DFT results

tetragonal Au2Hf (No. 139), at 6 GPa
functional: WC
cell volume per atom: 17.6 Å^3/atom

tetragonal CaBeO2 (No. 122), +1% biaxial strain parallel to (001)
functional: GGA-PBEsol
cell volume per atom: 10.1 Å^3/atom

monoclinic tetrafluoroethylene (C2F4) (No. 14), at 2 GPa
functional: vdW-DF-C09
calculated bandgap energy: 5.29 eV

tetragonal GaAl2P2As (No. 107), +0.5% biaxial strain parallel to (110)
functional: r²SCAN
cell volume per atom: 17.1 Å^3/atom

tetragonal AgBa2SbO6 (No. 87), -2.4% axial strain in the [001] direction
functional: r²SCAN
remark: doubtful: two programs disagree under PBEsol
hole effective mass (harmonic mean over directions): 1.081 m₀

trigonal Sn2KCsAs2 (No. 156)
functional: GGA-PBEsol
conduction-band effective mass: 0.20 m₀

Sn2ZnO3 (P21/m)
functional: rev-vdW-DF2
conduction-band effective mass: 1.26 m₀

LiYCr2O6 (Pmn21)
functional: r²SCAN
maximum local spin moment: 2.140 Bohr magnetons

tetragonal AlIn2Sb3 (No. 139), -3% axial strain in the [110] direction
functional: HSE
density of states N(E) averaged over approximately E_F ± 0.2 eV: 0.509 states/eV per atom

cubic nickel germanate (Ni2GeO4) (No. 227)
functional: LDA+U
maximum local spin moment: 1.760 Bohr magnetons
measured: ordered moment = 2.2 μB (cubic, for Ni, 4.2 K)

tetragonal Pb3Ru4Mn (No. 139), -0.8% biaxial strain parallel to (001)
functional: r²SCAN
perpendicular strain ε_⊥ along the (001) normal: 0.743 %

MoAu4 (C2/m)
functional: r²SCAN
density of states N(E) averaged over approximately E_F ± 0.4 eV: 0.533 states/eV per atom
maximum local spin moment: 2.166 Bohr magnetons

hexagonal Zn12ScHfY2 (No. 187)
functional: r²SCAN
optical reflectance for 589 nm light: 62.08 %
RI at 589 nm: 1.973
k at 589 nm: 3.460
RI at 193 nm: 1.236
k at 193 nm: 2.352

orthorhombic CrTiHf2N4 (No. 25), (100)-plane biaxial strain: +1.6%, cell clamped out of plane
functional: SevenNet-l3i5 (machine-learned potential)
energy relative to the unstrained structure: 8.554 meV/atom
half-trace of the in-plane stress tensor (compression negative): 7.744 GPa

monoclinic NiPd2PtGe4 (No. 6), +4.5% axial strain in the [001] direction
functional: HSE12s
density of states N(E) averaged over approximately E_F ± 0.2 eV: 0.249 states/eV per atom

monoclinic SnCu2Te3 (No. 9), P1-type ordering
functional: r²SCAN
crystallographic density D_x: 6.059 g/cm^3
avg. NN distance r_NN: 2.607 Å
a: 7.501 Å
lattice parameter b: 12.97 Å
c-axis lattice parameter: 7.515 Å
interaxial angle β in the conventional cell: 109.5 deg
measured: SnCu2Te3 (cubic, F-43m): density = 6.29 g/cm³ (X-ray density from lattice parameters)

triclinic C4Br4S3 (No. 2), at 3 GPa
functional: r2SCAN+D3(BJ)
calculated direct gap E_g,dir: 1.442 eV

Mn2C (I4/mcm)
functional: r²SCAN
total magnetic moment per atom: 1.71 μB per atom

wurtzite magnesium telluride, under uniaxial strain of -4.5% in the [11-20] direction, other dimensions fixed
functional: r²SCAN
hole effective mass (harmonic mean over directions): 0.545 m₀
energy relative to the unstrained structure: 12.67 meV/atom
uniaxial stress σ (positive in tension): -2.762 GPa

hexagonal CoAlCu10 (No. 189)
functional: optB86b-vdW+SOC
calculated bandgap energy: 0.00 eV

C34H42N6NiS4 (P-1), at 1.5 GPa
functional: DD-r2SCANH
calculated bandgap energy: 2.16 eV

orthorhombic B6NAs5 (No. 25)
functional: PET-OMat-S (machine-learned potential)
lowest optical-branch frequency at the BZ center (negative for an imaginary mode): -352.3 cm-1

skippenite (Bi2Se2Te), (11-20)-plane biaxial strain: +4.5%, cell clamped out of plane
functional: HSE06+D3
calculated bandgap energy: 1.29 eV
measured: unstrained Bi2Se2Te (alloy, R-3m): band gap = 0.25 eV (ARPES at 10-80 K)

rhombohedral RbBrCl2 (No. 166)
functional: HSE
formation enthalpy: -1.08 eV/atom
measured: RbBrCl2 (phase not stated): formation enthalpy = -116.2 kcal/mol (298 K)

monoclinic TiZr2Te6 (No. 12)
functional: TM
remark: doubtful: it includes the strain energy of another functional's geometry
formation enthalpy: -0.87 eV/atom

trigonal CdHgMg2Se4 (No. 156)
functional: HSE
cell volume per atom: 27.8 Å^3/atom

trigonal In2Cu4Ni5Sb (No. 156)
functional: GGA-PBEsol
density of states N(E) averaged over approximately E_F ± 0.4 eV: 0.650 states/eV per atom

cubic ordered CdTe0.75Se0.25 (No. 215), +1.6% biaxial strain parallel to (001)
functional: r²SCAN
conduction-band effective mass: 0.09 m₀

trigonal MoW2S2Se2Te2 (No. 156), (0001)-plane biaxial strain: +3%, cell clamped out of plane
functional: rev-vdW-DF2
optical reflectance for 589 nm light: 41.79 %
RI at 589 nm: 4.335
k at 589 nm: 1.153
RI at 193 nm: 1.771
k at 193 nm: 2.006

rhombohedral Al4B3P3As4 (No. 160)
functional: r²SCAN
a: 3.673 Å
c-axis lattice parameter: 64.63 Å
crystallographic density D_x: 3.516 g/cm^3
avg. NN distance r_NN: 2.195 Å
shortest P nearest-neighbour distance: 2.204 Å
first-shell P bond distance (max.): 2.367 Å

trigonal Al2H2FBr3 (No. 156)
functional: HSE06+D3
calculated direct gap E_g,dir: 3.631 eV

SnSi7C2 (Imm2)
functional: AM05
density of states N(E) averaged over approximately E_F ± 0.2 eV: 0.212 states/eV per atom